{"compound": "Sr2Pd2In3", "space_group": "C2/m", "system": "Sn substituting for In (4-fold site), 1 in 12", "method": "r2SCAN+SOC", "density of states within about 0.4 eV of the Fermi energy [states/eV per atom]": 0.469}
{"compound": "Zr2Pt2AlBi", "space_group": "I-42d", "system": "(110) face, film 11.2 angstroms in thickness", "method": "WC", "WF [eV]": 3.93}
{"compound": "InGaNAs", "space_group": "P3m1", "system": "(11-20) surface, 7.5 Å film", "method": "DFT (r2SCAN)", "average nearest-neighbor distance [angstrom]": 2.073, "film thickness (nucleus to nucleus) [angstrom]": 6.757, "minimum distance between any two atoms [angstrom]": 1.839}
{"compound": "CoCuC8N12", "space_group": "Cmmm", "method": "HSEsol", "remark": "not the ground state; doubtful", "largest local magnetic moment (spin contribution) [Bohr magnetons]": 0.919, "median energy of optical transitions [eV]": 9.781}
{"compound": "Ca3N2", "space_group": "R-3c", "system": "(10-10) face, film 7.1 angstroms in thickness", "method": "TASK", "ionization energy [eV]": 1.13}
{"compound": "VIr2Zn", "space_group": "P4/mmm", "method": "PET-OMAD-S (machine-learned potential)", "lowest zone-centre optic mode frequency (negative when imaginary) [cm^-1]": 86.12}
{"compound": "MgFe6Ge4", "space_group": "R-3m", "method": "DFT (PBEsol)", "atomic volume [Å3/atom]": 12.6}
{"compound": "Y2AuIn8", "space_group": "Cmmm", "system": "La substituting for Y, 1 in 6", "method": "WC", "density of states within about 0.4 eV of the Fermi energy [states/eV per atom]": 0.423}
{"compound": "Mg2IrZn2", "space_group": "C2/c", "system": "(001) face, film 9.9 angstroms in thickness", "method": "BLYP", "density of states within about 0.2 eV of the Fermi energy [states/eV per atom]": 0.334}
{"compound": "HfTi2AlN", "space_group": "Cmcm", "method": "DFT (r2SCAN)", "density of states within about 0.4 eV of the Fermi energy [states/eV per atom]": 0.517}
{"compound": "theta-MnN", "space_group": "I4/mmm", "lab value": "MnN (theta-MnN, tetragonally distorted NaCl type, I4/mmm): ordered moment 3.3 μB (for Mn, 300 K, neutron powder diffraction)", "method": "BEEF-vdW", "density of states within about 0.4 eV of the Fermi energy [states/eV per atom]": 0.410, "largest local magnetic moment (spin contribution) [Bohr magnetons]": 3.268}
{"compound": "H-type La2Si2O7", "method": "DD-r2SCANH", "calculated width of the largest electronic gap close to E_F [eV]": 8.306, "calculated E_gap (HOMO-LUMO) [eV]": 8.306}
{"compound": "YSc3Cu4", "space_group": "P4/mmm", "system": "Ta at the Sc position (site 3 of 3), substituted fraction x = 1/12", "method": "PET-OMat-S (machine-learned potential)", "substitution energy [eV]": 1.29}
{"compound": "HgIn4As4Se", "space_group": "R3m", "system": "(11-20) face, film 4.3 angstroms in thickness", "method": "AM05", "ionization energy [eV]": 5.17}
{"compound": "ZrPtIn", "space_group": "F-43m", "system": "neutral missing Pt atom, 24-site supercell", "method": "DFT (r2SCAN)", "density of states within about 0.4 eV of the Fermi energy [states/eV per atom]": 1.001}
{"compound": "V2CS", "space_group": "P63/mmc", "system": "Mg substituting for V, 1 in 16", "method": "PBEsol+DMFT", "largest long-lived d-shell local moment in the paramagnetic state [Bohr magnetons]": 0.266, "largest instantaneous d-electron local moment [Bohr magnetons]": 1.806}